According to r²SCAN0, cubic HgF$_{2}$ has a calculated minimum direct band gap of 4.04 eV.
At the PBE level, samarium chromium oxide (SmCrO$_{3}$) (Pnma) (remark: 4f levels left out) shows a calculated minimum direct band gap of 1.52 eV.
According to HSE06+D3, tetragonal KO$_{2}$ (I4/mmm) has a calculated minimum direct band gap of 2.61 eV.
According to rev-vdW-DF2, ZnAs2 (P21/c) has a calculated minimum direct band gap of 0.21 eV. In the lab, it shows a band gap of 0.92 eV.
At the G0W0 from r²SCAN level, potassium niobium oxide (KNb$_{3}$O$_{8}$) (Cmcm) (at the r²SCAN equilibrium geometry) shows a calculated minimum direct band gap of 4.80 eV.
According to CAM-B3LYP, LiInS2 (Pna21) (on the r2SCAN structure) has a calculated minimum direct band gap of 6.01 eV. Experiment gives it a band gap of 3.57 eV (orthorhombic).
According to revPBE+D3, gamma-CsPbI3 (Pnma) has a calculated minimum direct band gap of 1.85 eV.
According to B3LYP, cesium mercury selenide (Cs$_{2}$HgSe$_{2}$) (Pbam) (r2SCAN+rVV10 optimized structure) has a calculated minimum direct band gap of 3.24 eV. In the lab, it shows an optical gap of 2.9 eV (powder, diffuse reflectance onset).
According to DD-RSH-CAM with spin-orbit coupling, AsI$_{3}$ (R-3) (r2SCAN+rVV10 optimized structure) has a calculated minimum direct band gap of 2.98 eV.
According to vdW-DF3-opt2, B1 NaH has a calculated minimum direct band gap of 4.69 eV.
At the DD-r²SCANH with spin-orbit coupling level, beta-NaFeO2-type LiGaS$_{2}$ (at the r²SCAN equilibrium geometry) shows a calculated minimum direct band gap of 5.05 eV. Experiment gives LiGaS2 (Pna21) a band gap of 4.15 eV (orthorhombic Pna21, single crystal, optical absorption).
At the r²SCANh level, LuFeO$_{3}$ orthoferrite (structure from r2SCAN with a Hubbard U correction) shows a calculated minimum direct band gap of 3.12 eV. When it is measured, the optical gap is 2.06 eV (orthorhombic perovskite, powder, UV-visible absorbance).